DFT results

zirconium dioxide (space group P4₂/nmc), pressure: 7.5 GPa; DFT-PBE; volume: 11 Å³/atom [expt.: ZrO2 (P42/nmc) at ambient pressure: volume = 11.13 Å³/atom (diffraction)]
wurtzite ZnS (space group P63mc), -1.5% uniaxial strain along [1-100]; DFT (LDA); volume: 18 Å³/atom [expt.: unstrained ZnS (P63mc): volume = 19.81 Å³/atom (diffraction)]
Sn₂GeC₂ (space group R3m); MACE-MPA-0 (machine-learned potential); volume: 17 Å³/atom
PbMg2I6 (space group R3m), -0.8% uniaxial strain along [0001]; PBE+D3(BJ); volume: 36 Å³/atom
SbPO₅ (space group C2/c); DFT (LDA); volume: 12 Å³/atom [expt.: volume = 12.35 Å³/atom (diffraction)]
MgZnSe₂ (space group R3m), uniaxial strain ε = -1.5% along [0001]; DFT-PBE; volume: 25 Å³/atom
RbLiIBr (space group R3m); DFT-PBEsol; volume: 32 Å³/atom
Nb₂WVS₈ (space group P3m1); PBE+D3(BJ); volume: 18 Å³/atom
ZrTaSi4 (space group F222); DFT (LDA); volume: 15 Å³/atom
In2Al3B3N8 (space group Pm); DFT (r2SCAN); volume: 10 Å³/atom
PbSi₅N₈ (space group Pm); DFT-PBEsol; volume: 11 Å³/atom
chalcopyrite InGaP2 (space group I-42d), +3% biaxial strain in the (001) plane; PET-OMAD-S (machine-learned potential); volume: 23 Å³/atom